Simulation summary

At the r2SCAN+rVV10 level, Li5AsS4Br2 (Amm2) shows a formation energy of -1.2 eV per atom.
Measurements on CaAl2O4 (P21/c) find a formation enthalpy of -2326.3 kJ/mol, or -3.4444 eV/atom (298.15 K). At the DFT-r2SCAN level, CaAl2O4 (Fd-3m) shows a formation energy of -3.2 eV per atom.
At the OFR2 level, RuMn2V3 (P4/mmm, tetragonal) shows a formation energy of -0.3 eV per atom.
According to DFT-r2SCAN, Co3Fe (Fm-3m, cubic) has a formation energy of -0.1 eV per atom.
According to DFT-r2SCAN, In2CdGeN4 (I-42m, tetragonal) has a formation energy of -0.1 eV per atom.
According to HSEsol, Ba2S3 (I4_1md, tetragonal) has a formation energy of -1.9 eV per atom.
At the DFT-r2SCAN level, V3LiO6 (R3, rhombohedral) shows a formation energy of -2.6 eV per atom.
Measurements on Al2Si2O7 (metakaolinite) find a formation enthalpy of -792.7 kcal/mol, or -3.125 eV/atom (298 K). At the r2SCAN+rVV10 level, Al2Si2O7 (C2/c, monoclinic) shows a formation energy of -3.2 eV per atom.
At the DFT-r2SCAN level, Ti3LiO6 (C2/c, monoclinic) shows a formation energy of -3.1 eV per atom.
At the r2SCAN+rVV10 level, Ba10Bi7Nb3O30 (P-1) shows a formation energy of -2.5 eV per atom.
At the r2SCAN+U level, clinopyroxene FeCaGe2O6 shows a formation energy of -2.2 eV per atom.
At the r2SCAN+rVV10 level, CuAl3As2Se2 (P-4m2) shows a formation energy of -0.7 eV per atom.
According to DFT-HSE06, Zn2SiTe4 (I-42m, tetragonal) has a formation energy of -0.4 eV per atom.
At the DFT-r2SCAN level, MnFeAs (P-62m) shows a formation energy of -0.2 eV per atom.
As measured, CuInTe2 (I-42d) has a formation enthalpy of -107.1 kJ/mol. According to r2SCAN+rVV10, chalcopyrite copper indium ditelluride has a formation energy of -0.3 eV per atom.
When Li3PO4 (Pmn21) is measured, the formation enthalpy is -2096 kJ/mol (powder, 298.15 K, evaluated thermochemical data). At the DFT-r2SCAN level, β-lithium orthophosphate shows a formation energy of -2.6 eV per atom.